crystal & space group & theory & volume per atom [Å³/atom] & experimental value \\
\hline
NiFe₂F₈ & C2/m & r2SCAN+U & 12.4 & - \\
double perovskite Ba2MgWO6 & Fm-3m & r2SCAN+U & 13.4 & volume = 13.35 Å³/atom (diffraction) \\
Rb4CdCl6 & R-3c & r2SCAN+rVV10 & 30.9 & volume = 31.61 Å³/atom (diffraction) \\
La2InSe4Cl & Pmc21 & r2SCAN+rVV10 & 26.2 & - \\
Sr₂BN₂F & P4/nmm & r²SCAN & 15.9 & Sr2BN2F (Pnma): volume = 16.40 Å³/atom (diffraction) \\
KCaSb & P4/nmm & r²SCAN & 39.1 & - \\
NaTl4O2I & C2/c & r2SCAN+rVV10 & 26.4 & - \\
YRh3 & P63/mmc & r²SCAN & 17.1 & - \\
Zr₃V₂Sn₃C & P6₃/mcm & r²SCAN & 17.8 & - \\
Cs₂Au₂Sb & P3̄m1 & r²SCAN & 40.0 & - \\
Ba2ZnAlSi2 & Pmm2 & r²SCAN & 27.3 & - \\
K₂Li₃AuO₄ & C2/m & r²SCAN & 12.8 & - \\
AlCr3O6 & C2 & r2SCAN+U & 9.4 & - \\
Sr₃RuMoO₇ & I4mm & r²SCAN & 13.3 & - \\
Mg₄V₄B₆O₅ & R3̄m & GGA-PBE & 8.8 & - \\
PbBiO₂F & P4/nmm & optB86b-vdW & 17.3 & - \\
Li2IrTl & Fm-3m & r²SCAN & 14.4 & - \\
pyrochlore La2Hf2O7 & Fd-3m & HSE & 14.2 & - \\
CsFeMo₂O₈ & P3̄ & r2SCAN+U & 18.4 & - \\
CuCrO(PO₄) & C2/c & r²SCAN & 10.8 & - \\
NaAlSn₂ & P2₁2₁2₁ & GGA-PBE & 28.1 & - \\
NaCoN & P42/mmc & r²SCAN & 15.0 & - \\
SmMnCoSiC & C2/m & GGA-PBEsol & 13.3 & - \\
PbCrO₃ & R3c & r2SCAN+U+rVV10 & 11.4 & - \\